{"compound": "PbO", "space_group": "Ibam, #72", "method": "HSE06", "computed minimum direct band gap [eV]": 3.33, "experimental value": "PbO (P4/nmm): smallest direct gap 2.84 eV (300 K, optical absorption)"}
{"compound": "CrRu₄Ga₃", "space_group": "I4/mmm, #139", "system": "(116) facet", "method": "r2SCAN", "WF [eV]": 4.62}
{"compound": "NiAuO₂(NO₃)", "space_group": "C2, #5", "method": "r²SCAN+rVV10", "remark": "the magnetic order is undecided", "maximum local moment m_max [μ_B]": 1.35, "spontaneous magnetization [T]": 0.08, "abs(P(E_F)) [%]": 100, "energy advantage of parallel spin alignment over the best alternative arrangement [meV per magnetic atom]": 0.0}
{"compound": "CaAgCuCl₄", "space_group": "P4₁22, #91", "method": "r2SCAN", "ρ_calc [g/cc]": 3.59, "ΔE vs. competing phases [meV/atom]": 36, "E_coh per atom [eV atom⁻¹]": 3.50}
{"compound": "Cu₂Sn₂O₅", "space_group": "P1, #1", "method": "r²SCAN+rVV10", "V/N [Å³ per atom]": 12.3}
{"compound": "NbCoAs₂", "space_group": "P6₃/mmc, #194", "method": "r²SCAN+rVV10", "ρ_calc [g/cc]": 8.13, "E_coh per atom [eV atom⁻¹]": 4.97, "Fermi-level density of states [per eV per atom]": 0.466}
{"compound": "VCrH₄", "space_group": "P4/mmm, #123", "method": "r2SCAN", "K_0 [GPa]": 114}
{"compound": "Ru₂WO₆", "space_group": "P-42₁m, #113", "method": "r2SCAN", "formation enthalpy [eV atom⁻¹]": -1.58}
{"compound": "NaRuO₃", "space_group": "R-3c, #167", "method": "r2SCAN", "ρ_calc [g/cc]": 5.31, "ΔE vs. competing phases [meV/atom]": 40, "E_coh per atom [eV atom⁻¹]": 4.55}
{"compound": "NiPd₄", "space_group": "P-3m1, #164", "system": "(01-12) facet", "method": "r2SCAN", "surface energy γ [J/m^2]": 1.61}
{"compound": "CoBrCl", "space_group": "I2₁2₁2₁, #24", "method": "r²SCAN+U", "ρ_calc [g/cc]": 3.36, "ΔE vs. competing phases [meV/atom]": 36}
{"compound": "MnFeAl₃Si", "space_group": "P4₂/mnm, #136", "method": "r2SCAN", "maximum local moment m_max [μ_B]": 1.13, "spontaneous magnetization [T]": 0.00, "abs(P(E_F)) [%]": 100}
{"compound": "MnWO₃(SeO₄)", "space_group": "P2₁/c, #14", "method": "r²SCAN+U+rVV10", "ρ_calc [g/cc]": 5.62, "ΔE vs. competing phases [meV/atom]": 59}
{"compound": "Sn₄SbSe₇", "space_group": "Cm, #8", "method": "rev-vdW-DF2", "computed energy gap [eV]": 0.00}
{"compound": "Bi₂CoO₅", "space_group": "P2₁/c, #14", "method": "r²SCAN+U+rVV10", "ρ_calc [g/cc]": 8.90, "ΔE vs. competing phases [meV/atom]": 25}
{"compound": "Y₂CuO₄", "space_group": "I4/mmm, #139", "method": "r²SCAN+U", "K_0 [GPa]": 160}
{"compound": "CaGeP2", "space_group": "I-42d", "method": "r2SCAN", "net magnetic moment μ [μB per atom]": 0.00}
{"compound": "ZnCr₂ZrSe₆", "space_group": "P-3m1, #164", "method": "r²SCAN+rVV10", "formation enthalpy [eV atom⁻¹]": -0.96}
{"compound": "Hf3C2N", "space_group": "P-3m1", "method": "r2SCAN", "net magnetic moment μ [μB per atom]": 0.00}
{"compound": "AsF5", "space_group": "I4/m", "system": "(231) surface", "method": "r²SCAN+rVV10", "remark": "perhaps lowered by a distortion", "surface energy γ [J/m^2]": 0.28}
{"compound": "Co₃NiIr₅Pt", "space_group": "Pm, #6", "method": "r2SCAN", "formation enthalpy [eV atom⁻¹]": 0.02}
{"compound": "Zr₂MoO₇", "space_group": "C2/c, #15", "method": "r²SCAN+rVV10", "computed minimum direct band gap [eV]": 2.96}
{"compound": "K2I3Cl", "space_group": "R-3m", "method": "HSE06", "computed minimum direct band gap [eV]": 2.31, "computed energy gap including spin-orbit interaction [eV]": 1.99}
{"compound": "Mg₅B₄", "space_group": "R-3m, #166", "method": "r2SCAN", "formation enthalpy [eV atom⁻¹]": -0.11}